| Crystal | Symmetry | System | Method | Remark | Result | lab value |
|---|---|---|---|---|---|---|
| HfZrSe4 | C2/m | - | HSE06@PBE | doubtful: the step to a band edge, which was taken from another method's bands, may not hold here | theoretical bandgap energy 0.90 eV | - |
| LiC | No. 71 | - | SCAN | - | average volume per atom 11.6 Å3/atom | volume = 11.99 Å³/atom (diffraction) |
| WTaC2 | No. 166 | - | DFT-PBEsol | - | formation energy from the elements -0.26 eV atom⁻¹ | - |
| Ba5V2SbO10 | Cm | - | PBE+U | - | net spin moment 0.17 μ_B/atom | - |
| AgAuO | Cmme | - | PET-OMAD-S (machine-learned potential) | - | average volume per atom 17.1 Å3/atom | - |
| NbSiC2 | No. 156 | - | DFT-PBEsol | - | wavenumber of the lowest-lying optical phonon at the Brillouin zone centre (negative if imaginary) 143.5 cm-1 | - |
| Sn2Fe3Mn3 | No. 187 | +1.5% biaxial strain in the (0001) plane | DFT-PBE | - | average volume per atom 14.2 Å3/atom | - |
| AlGaCu2Te4 | No. 82 | - | PET-OMat-S (machine-learned potential) | - | bulk modulus B 49 GPa | - |
| Cs2MnCoF6 | P4/mmm | - | PBE+U | - | lattice parameter along the a axis 4.347 Å; c-axis length 8.666 Å | - |
| Al3Cu4PtRu4 | No. 8 | -1% biaxial strain in the (001) plane | DFT-PBE | - | lattice parameter along the a axis 8.107 Å; lattice parameter b 4.726 Å; c-axis length 8.577 Å; D_calc 9.639 g/cm^3; ⟨dNN⟩ 2.420 Å; smallest first-neighbour distance of platinum 2.395 Å | - |
| Zn3Ba2As2O2 | No. 139 | -1.5% biaxial strain in the (100) plane | PBEsol+D3 | - | ΔE vs. the undeformed cell 3.536 meV atom⁻¹; average in-plane normal stress (+ tensile, − compressive) -2.215 GPa | - |
| Rb2Co4Zn2O7 | P42/mnm | - | PBE+U | - | largest single-site spin moment (m_max) 2.640 μ_B | - |
| SnGe7 | No. 215 | - | DFT-PBEsol | without LO-TO splitting | ω_max(Γ) 269 cm-1 | Ge0.875Sn0.125 (alloy, diamond cubic, biaxially strained, Fd-3m): highest zone-centre phonon = 295 cm⁻¹ (film, 125 K, Raman spectroscopy) |
| TlI | - | atomically thin sheet | PW91 | - | conduction band minimum below the vacuum level 2.66 eV | - |
| cubic perovskite YAlO3 | Pm-3m | - | SCAN | - | hole effective mass (harmonic mean over directions) 0.752 m_e | - |
| Ge2SSe | No. 25 | on the lattice of Sn2SSe | vdW-DF-C09 | - | theoretical minimum direct band gap 0.581 eV | unstrained Ge2SSe (alloy, Pnma): smallest direct gap = 1.38 eV (polarised absorption and photoreflectance) |
| hexagonal close-packed Ir | - | - | DFT-PBEsol | - | mean density of states in a window of roughly ±0.2 eV centred on EF 1.147 states/eV per atom | - |
| TiZrPb2O6 | No. 123 | - | DFT-PBE | - | average volume per atom 13.6 Å3/atom | - |
| Zr2CaSrO6 | No. 123 | - | SevenNet-l3i5 (machine-learned potential) | - | average volume per atom 14.6 Å3/atom | - |
| TiSi2 | No. 139 | - | PW91 | - | mean density of states in a window of roughly ±0.2 eV centred on EF 0.765 states/eV per atom; average band velocity magnitude at EF 4.352 10⁵ m/s | - |
| alpha-cristobalite SiO2 | - | - | DFT (r2SCAN) | - | average volume per atom 14.3 Å3/atom | volume = 14.27 Å³/atom (296 K, diffraction) |
| Ga3InSeS3 | No. 156 | +1.6% biaxial strain in the (0001) plane | DFT (LDA) | - | average volume per atom 23.0 Å3/atom | - |
| ZnSe | No. 186 | on the lattice of ZnS | PBE+SOC | - | theoretical minimum direct band gap 1.939 eV | unstrained ZnSe (wurtzite, P63mc): band gap = 2.8 eV |
| WN | No. 12 | - | DFT-PBEsol | - | mean density of states in a window of roughly ±0.2 eV centred on EF 0.207 states/eV per atom; average band velocity magnitude at EF 5.836 10⁵ m/s; structural energy difference relative to the P63mc form 129.0 meV atom⁻¹ | - |
| Ca2ZnMoO6 | I4/m | on the lattice of Sr2ZnMoO6 | DFT-PBEsol | - | electron effective mass m* 1.97 m_e | - |
| Pb2MnHgO4 | P4/mmm | - | vdW-DF-C09 | - | net spin moment 0.00 μ_B/atom | - |
| YSc2N3 | P-3m1 | - | DFT-PBE | without LO-TO splitting | ω_max(Γ) 602 cm-1 | - |
| BiCl3 | - | atomically thin sheet, +1.2% biaxial strain in its plane | DFT-PBEsol | - | conduction band minimum below the vacuum level 4.39 eV | - |
| TiZr2HfSi4 | No. 6 | -1% biaxial strain in the (001) plane | DFT-PBE | - | ΔE vs. the undeformed cell 3.408 meV atom⁻¹; average in-plane normal stress (+ tensile, − compressive) -3.209 GPa | - |
| CuAu-type BiLi | - | +1.6% uniaxial strain along [100] | MACE-MPA-0 (machine-learned potential) | - | ΔE vs. the undeformed cell 1.284 meV atom⁻¹; applied uniaxial stress (σ > 0 for tension) 1.048 GPa | - |
| AlBSb2 | No. 187 | - | rVV10 | - | average volume per atom 29.9 Å3/atom | - |
| Ti3PtSi4 | No. 38 | - | DFT (r2SCAN) | doubtful: it includes the strain energy of another functional's geometry | formation energy from the elements -0.51 eV atom⁻¹ | - |